Computed values

CuFeP (P-62m, #189) was studied in WC, where its density of states within about 0.2 eV of the Fermi energy equals 0.534 states/eV per atom, its DOS spin polarization near EF equals 5.93 % and its largest local magnetic moment (spin contribution) equals 1.853 μ_B.
CuSe (cupric selenide) (P4/nmm, #129) was studied in PW91, where its density of states within about 0.2 eV of the Fermi energy equals 0.679 states/eV per atom and its ⟨vF⟩ equals 4.759 10⁵ m/s.
Within DFT-PBEsol, NaCa (P4/mmm, #123) is found to have a density of states within about 0.2 eV of the Fermi energy of 0.751 states/eV per atom.
Within DFT (LDA), GaGeSbTe4 (I-4m2, #119) (lattice fixed to that of ScGeSbTe4) is found to have a density of states within about 0.2 eV of the Fermi energy of 0.515 states/eV per atom.
In3GaP4 (I-42m) (on the lattice of In3GaSe4) was studied in DFT (LDA), where its density of states within about 0.2 eV of the Fermi energy equals 0.803 states/eV per atom.
Within DFT-r2SCAN, C15 ZrZn2 (Fd-3m) is found to have a density of states within about 0.2 eV of the Fermi energy of 1.180 states/eV per atom.
Rb2CdHfSe4 (P-6m2, #187) was studied in DFT (LDA), where its density of states within about 0.2 eV of the Fermi energy equals 0.524 states/eV per atom.
Within BLYP, CrMoN2 (P3m1, #156) (biaxially strained by -1.5% in the (0001) plane) is found to have a density of states within about 0.2 eV of the Fermi energy of 0.516 states/eV per atom.
Within WC, RuSn2 (I4/mcm, #140) (under 10 GPa) is found to have a density of states within about 0.2 eV of the Fermi energy of 0.603 states/eV per atom.
famatinite Cu3SbS4 (I-42m) (+2% biaxial strain in the (001) plane, other dimensions held) was studied in DFT-r2SCAN, where its density of states within about 0.2 eV of the Fermi energy equals 0.182 states/eV per atom, its strain energy per atom equals 7.289 meV per atom and its average in-plane stress (tensile positive) equals 3.027 GPa.
Within WC, CuInSn2 (P-3m1, #164) (lattice fixed to that of AuInSn2) is found to have a density of states within about 0.2 eV of the Fermi energy of 0.388 states/eV per atom and a ⟨vF⟩ of 8.793 10⁵ m/s.
Within DFT (LDA), NbWS2Te2 (P3m1, #156) (uniaxially strained by -1% along [1-100]) is found to have a density of states within about 0.2 eV of the Fermi energy of 0.664 states/eV per atom.
Within DFT-r2SCAN, a sheet of NbSe2 (-0.75% biaxial strain in its plane) is found to have a density of states within about 0.2 eV of the Fermi energy of 0.876 states/eV per atom, a strain energy per atom of 1.710 meV per atom and a mean in-plane 2D stress (positive = tensile) of -1.004 N/m.
BaSn2PAs (P4mm) was studied in DFT-PBEsol (remark: doubtful), where its density of states within about 0.2 eV of the Fermi energy equals 0.426 states/eV per atom.
Within BLYP, AgInBi (Imm2, #44) is found to have a density of states within about 0.2 eV of the Fermi energy of 0.409 states/eV per atom, a ⟨vF⟩ of 10.02 10⁵ m/s, an intraband plasma frequency ωp (isotropic average) of 7.385 eV and a directionally averaged resistivity–mean free path product of 10.49 10⁻¹⁶ Ω m².
Within optB86b-vdW, ordered Zr0.75Ti0.25Si (Pm, #6) is found to have a density of states within about 0.2 eV of the Fermi energy of 0.293 states/eV per atom.
Ga2NAs (R3m, #160) was studied in r²SCAN+D4+SOC, where its density of states within about 0.2 eV of the Fermi energy equals 0.111 states/eV per atom.
NaAu (sodium auride) (Fd-3m, #227) (lattice fixed to that of NaIn) was studied in LDA+SOC, where its density of states within about 0.2 eV of the Fermi energy equals 0.361 states/eV per atom.
Nb2AsP (Imm2) was studied in DFT-PBEsol, where its density of states within about 0.2 eV of the Fermi energy equals 0.168 states/eV per atom.
NbRh (Pmma, #51) was studied in TPSS, where its density of states within about 0.2 eV of the Fermi energy equals 1.016 states/eV per atom and its ⟨vF⟩ equals 4.022 10⁵ m/s.
La3Si2 (P4/mbm, #127) (under 1 GPa) was studied in DFT (LDA), where its density of states within about 0.2 eV of the Fermi energy equals 1.117 states/eV per atom.
RuAl (ruthenium monoaluminide) (Pm-3m, #221) (lattice fixed to that of NiAl) was studied in DFT (LDA), where its density of states within about 0.2 eV of the Fermi energy equals 0.629 states/eV per atom, its G_VRH equals 175.6 GPa, its aggregate Young's modulus Y (VRH) equals 457.8 GPa, its elastic tensor component C11 equals 573.1 GPa, its elastic tensor component C12 equals 297.3 GPa and its elastic tensor component C44 equals 206.3 GPa. Experiment gives unstrained RuAl (Pm-3m) a shear modulus of 106 GPa (polycrystal, experimental column of Table 8) and a Young's modulus of 271 GPa (polycrystal, experimental column of Table 8).
Au3Ag3Sn2 (P-6m2, #187) (lattice fixed to that of Au3Cu3Sn2) was studied in AM05, where its density of states within about 0.2 eV of the Fermi energy equals 0.241 states/eV per atom.
Within DFT (LDA), AuSb2 (gold diantimonide) (Fm-3m, #225) (remark: doubtful) is found to have a density of states within about 0.2 eV of the Fermi energy of 0.318 states/eV per atom.